Simulation summary

formula; symmetry; case; functional; remark; result; experiment
AlY16Si11; P-4; -; DFT-r2SCAN; -; "density 4.26 g/cm³; energy above competing phases 39 meV/atom; cohesive energy 5.09 eV/atom; states at Fermi level 0.28 per eV per atom"; -
Au2Ta; Immm; -; DFT-r2SCAN; -; calculated band gap 0.00 eV; -
Pt4Rh3Ru3Ge2; P3m1; -; r²SCAN+rVV10; -; volume 14.2 Å³ per atom; -
La3BiO6; Ia-3; -; DFT-r2SCAN; -; bulk modulus 118 GPa; -
tantalum hemicarbide (Ta2C); P-3m1; -; DFT-PBEsol; -; magnetic moment 0.00 μB per atom; -
Ca4Li4Si2S5(01-17) slab; P-3m1; -; DFT-r2SCAN; perhaps lowered by a distortion; surface energy 0.74 J/m²; -
Al2BeBa2Si3O12; R3; -; DFT-r2SCAN; -; magnetic moment 0.00 μB per atom; -
TcIn3Ba4O12; Im-3m; -; DFT-r2SCAN; -; formation energy -2.32 eV per atom; -
scandium(III) selenide (Sc2Se3); R-3m; -; r²SCAN+rVV10; -; volume 24.1 Å³ per atom; -
bismuth(III) sulfate (Bi2(SO4)3); R-3; -; DFT-r2SCAN; -; formation energy -1.44 eV per atom; Bi2(SO4)3 (phase not stated): formation enthalpy -2544.3 kJ/mol (298 K)
Ti4CuAu3; Pmma; (041) surface; DFT-r2SCAN; -; surface energy 1.64 J/m²; -
Sn3O4F4; P2/c; -; r²SCAN+rVV10; -; "density 5.82 g/cm³; cohesive energy 4.54 eV/atom"; -
MgGe4Te2; R-3m; -; DFT-HSE06; -; calculated band gap 0.00 eV; -
SmBS3; Pna2_1; -; DFT-r2SCAN; -; formation energy -1.46 eV per atom; -
Cs2CoO2; I4/mmm; -; r²SCAN+rVV10; -; volume 26.0 Å³ per atom; -
distorted rutile molybdenum dioxide; -; -; DFT-r2SCAN; -; volume 10.9 Å³ per atom; volume 10.83 Å³/atom (diffraction)